DFT results

Q: What does vdW-DF-cx give for 2H-tungsten(IV) selenide (+1.6% uniaxial strain along [1-100], other dimensions held) (remark: without LO-TO splitting)?
A: The maximum zone-center phonon frequency (no LO-TO splitting) is 295 1/cm.
In experiments on unstrained WSe2 (P63/mmc), the highest zone-centre phonon is 310 cm⁻¹ (resonant Raman scattering).

Task: estimate the HSE06@PBE result for trilithium bismuthide [No. 194] (+1.6% uniaxial strain along [11-20]).
Answer: calculated E_gap 0.82 eV
In the lab, unstrained Li3Bi (Fm-3m) shows a band gap of 0.7 eV (thermal gap).

Task: estimate the DFT-LDA result for CuFeSeTe [No. 25] (-1.6% biaxial strain in the (001) plane).
Answer: highest spin magnetic moment among all atomic sites 2.788 Bohr magnetons

Task: estimate the PBE+D3(BJ) result for Ti₂SSe₂Te [No. 156].
Answer: ΔHf -0.97 eV atom⁻¹

Q: What does PET-MAD-S 1.6+D3(BJ) (machine-learned potential) give for marcasite-type osmium diphosphide?
A: The compression modulus is 179 GPa.

Task: estimate the PBE+U result for CaMn₃Co₄O₁₂ [No. 204].
Answer: a-axis lattice constant 7.335 Å

Q: What does DFT (PBEsol) give for PdCo [R-3m] (-1.5% biaxial strain in the (0001) plane) (remark: not the ground state)?
A: The out-of-plane strain ε⊥ for the (0001) orientation is 1.120 %.

Q: What does MACE-MPA-0 (machine-learned potential) give for niobium monoarsenide [No. 109]?
A: The Hill shear modulus is 96.12 GPa, the Hill Young's modulus EH is 244.1 GPa, the stiffness matrix element C11 is 323.8 GPa, the stiffness matrix element C12 is 144.8 GPa, the stiffness matrix element C13 is 115.7 GPa and the stiffness matrix element C33 is 225.5 GPa.